{"compound": "Co2FeSi", "space_group": "Fm-3m", "system": "Zn substituting for Fe, 1 in 8", "method": "PBEsol", "electronic density of states near the Fermi level (within about 0.4 eV) [states/eV per atom]": 0.966, "spin polarization near EF [%]": -60.84, "net spin magnetisation per cell [μ_B]": 38.7, "maximum site-projected spin moment [μ_B]": 2.756}
{"compound": "Cd4HgS4Se", "space_group": "P1", "system": "Bi substituting for S (site 4 of 4), 1 in 12", "method": "r²SCAN+D3(BJ)", "net spin magnetisation per cell [μ_B]": 1, "maximum site-projected spin moment [μ_B]": 0.267}
{"compound": "Y5PtAu4", "space_group": "P4/mmm", "method": "optB88-vdW", "electronic density of states near the Fermi level (within about 0.2 eV) [states/eV per atom]": 0.627}
{"compound": "ordered Al0.25Ga0.75S0.75Se0.25", "space_group": "Cm, No. 8", "method": "PET-OMAD-S+D3(BJ) (machine-learned potential)", "mean atomic volume [A^3/atom]": 21.0}
{"compound": "ordered In0.5Al0.5S", "space_group": "Ima2, No. 46", "system": "(0 1 0)-oriented surface, 18.0 Å film", "method": "r²SCAN", "E_vac − E_VBM [eV]": 5.19}
{"compound": "Be3ZnSe4", "space_group": "P-43m, No. 215", "system": "Cu at the Zn position, 1 in 8", "method": "HSE12", "net spin magnetisation per cell [μ_B]": 1, "maximum site-projected spin moment [μ_B]": 0.451}
{"compound": "Ca2La2InSnGe4", "space_group": "P2/m, No. 10", "method": "r²SCAN", "mean atomic volume [A^3/atom]": 25.5}
{"compound": "Fe2Sb3", "space_group": "R-3c, No. 167", "system": "(10-11)-oriented surface, 7.8 Å film", "method": "r²SCAN", "magnetic moment per atom [Bohr magnetons per atom]": 0.82}
{"compound": "Sm-type lithium metal", "system": "(0001)-oriented surface, 14.9 Å film", "observed": "Li (Im-3m): work function 2.93 eV", "method": "HSE06", "electron work function [eV]": 3.22}
{"compound": "Mg2Ru2P", "space_group": "P4/mbm, No. 127", "system": "(1 0 0)-oriented surface, 6.0 Å film", "method": "PBEsol", "surface energy γ [J/m2]": 2.00}
{"compound": "ZrS3 (zirconium trisulfide)", "space_group": "P21/m, No. 11", "observed": "band gap 1.91 eV", "method": "HSE06@PBE", "calculated energy band gap [eV]": 2.14}
{"compound": "Sr2RuH6", "space_group": "Fm-3m, No. 225", "system": "(1 1 0)-oriented surface, 10.6 Å film", "method": "HISS+SOC", "remark": "doubtful: it includes the strain energy of another functional's geometry", "surface energy γ [J/m2]": 0.77}
{"compound": "MoVS3Se", "system": "sheet", "method": "LDA+SOC", "electronic density of states near the Fermi level (within about 0.4 eV) [states/eV per atom]": 0.586}
{"compound": "Sc2Hf3Co2", "space_group": "P-1", "method": "r²SCAN", "electronic density of states near the Fermi level (within about 0.4 eV) [states/eV per atom]": 1.042}
{"compound": "CuAlSSe", "space_group": "Cc, No. 9", "system": "(0 1 0)-oriented surface, 15.3 Å film", "method": "HSE06", "calculated energy band gap [eV]": 2.79}
{"compound": "Be3ZnTeS3", "space_group": "R3m, No. 160", "method": "PET-MAD-S 1.6 (machine-learned potential)", "VRH shear modulus G [GPa]": 48.78, "aggregate Young's modulus Y (VRH) [GPa]": 121.0, "maximum zone-centre phonon frequency ω_max of the modelled cell [cm⁻¹]": 596.1, "Be3ZnTe4–Be3ZnS4 mixing energy (P-43m endmembers as reference) [meV atom⁻¹]": 77.95, "Poisson's ratio (Voigt–Reuss–Hill average)": 0.240, "polycrystalline longitudinal sound velocity [km/s]": 6.173}